Calculated properties

Task: estimate the GGA-PBEsol result for Li2IrReO6 (space group R-3).
Answer: calculated direct band gap 0.482 eV

Task: estimate the HSE result for Al2PSb (space group R3m) (-0.8% biaxial strain in the (0001) plane).
Answer: calculated direct band gap 1.148 eV

Task: estimate the HSE06@PBE result for AlBNP (space group P-6m2) (-1% biaxial strain in the (0001) plane).
Answer: calculated direct band gap 0.758 eV

Task: estimate the GGA-PBEsol result for TiSi2O6 (space group C222) (at 3 GPa).
Answer: calculated direct band gap 4.403 eV

Q: What does r²SCAN give for a two-dimensional structure of ZrS2 (+2% biaxial strain in its plane)?
A: The calculated direct band gap is 2.056 eV.

Task: estimate the LDA result for Mo4SeTe7 (space group Pm) (-1.5% biaxial strain in the (001) plane).
Answer: calculated direct band gap 0.728 eV

Q: What does HSE give for HfZrGe2O8 (space group I-4)?
A: The calculated direct band gap is 5.871 eV.

Q: What does BLYP give for Zr2TiO6 (space group P-3m1) (at 6 GPa)?
A: The calculated direct band gap is 2.115 eV.

Task: estimate the HSE06@PBE result for CsLaMoO5 (space group P4/nmm) (at 3 GPa).
Answer: calculated direct band gap 5.040 eV

Q: What does GGA-PBE give for CdS (space group P63/mmc) (+1% biaxial strain in the (11-20) plane)?
A: The calculated direct band gap is 0.450 eV.
When unstrained CdS (hexagonal, P63mc) is measured, the band gap is 2.42 eV.

Task: estimate the HSE06@PBE result for Ga3Al3AsP5 (space group P1) (+4.5% shear strain between [100] and [001]).
Answer: calculated direct band gap 1.978 eV

Q: What does HSE06@PBE give for Bi2OTe2 (space group P4/nmm) (on the lattice of Bi2OSe2)?
A: The calculated direct band gap is 0.636 eV.

Task: estimate the HSE06@PBE result for Cs4P3Br3 (space group Cm).
Answer: calculated direct band gap 2.850 eV

Q: What does HSE give for InGa3S4 (space group P3m1)?
A: The calculated direct band gap is 2.112 eV.

Q: What does HSE06@PBE give for monoclinic ZrO2 (space group P21/c)?
A: The calculated direct band gap is 5.641 eV.
Experimentally, ZrO2 (P21/c) has a smallest direct gap of 5.3 eV (monoclinic, electron energy loss spectroscopy).

Q: What does r²SCAN give for Zn5SSe2Te2 (space group Imm2) (-2.4% uniaxial strain along [100], other dimensions held)?
A: The calculated direct band gap is 1.487 eV.

Task: estimate the GGA-PBEsol result for CdZnIn4O8 (space group F-43m) (at 20 GPa).
Answer: calculated direct band gap 1.577 eV

Q: What does GW (G₀W₀@PBE) give for 2H-MoTe2 (+2% biaxial strain in the (0001) plane, other dimensions held)?
A: The calculated direct band gap is 1.165 eV.
Experiment gives unstrained MoTe2 (P63/mmc) a smallest direct gap of 1.06 eV (spectroscopic ellipsometry).

Q: What does GLLB-SC give for K2NiF4-type Sr2HfO4 (at 4 GPa)?
A: The calculated direct band gap is 6.772 eV.

Task: estimate the PBE+D3(BJ)-ATM result for SnZrO3 (space group R3m) (-0.5% biaxial strain in the (0001) plane).
Answer: calculated direct band gap 2.784 eV

Q: What does HSE06@PBE give for Zr2Se3S (space group Cm)?
A: The calculated direct band gap is 0.902 eV.

Q: What does HSEsol give for cubic BaZrO3 (space group Pm-3m) (+1.6% uniaxial strain along [111], other dimensions held)?
A: The calculated direct band gap is 4.839 eV.
When unstrained BaZrO3 (cubic perovskite, Pm-3m) is measured, the smallest direct gap is 4.89 eV (UV-visible transmittance).

Task: estimate the HSE06@PBE result for LaSiGeTaO8 (space group I-4m2) (+1.5% biaxial strain in the (100) plane).
Answer: calculated direct band gap 4.939 eV

Q: What does HSE give for ScBiAl2O6 (space group R3) (+2% biaxial strain in the (0001) plane)?
A: The calculated direct band gap is 4.178 eV.